DFT results

- Zr2CrMnCo2 (space group Cmcm), -1.5% biaxial strain in the (100) plane: DFT (PBEsol) (remark: doubtful) atomic volume 13.5 Å³/atom
- CHCl3 (chloroform) (space group P63), external pressure of 3 GPa: PET-OMat-S+D3(BJ) (machine-learned potential) atomic volume 17.0 Å³/atom
- demicheleite-(Br) (bismuth sulfobromide) (space group Pnma): r²SCAN+D3(BJ) atomic volume 27.5 Å³/atom; vs experimental value: volume 26.00 Å³/atom (diffraction)
- Li5PTe (space group P4/mmm): HSE12 atomic volume 16.8 Å³/atom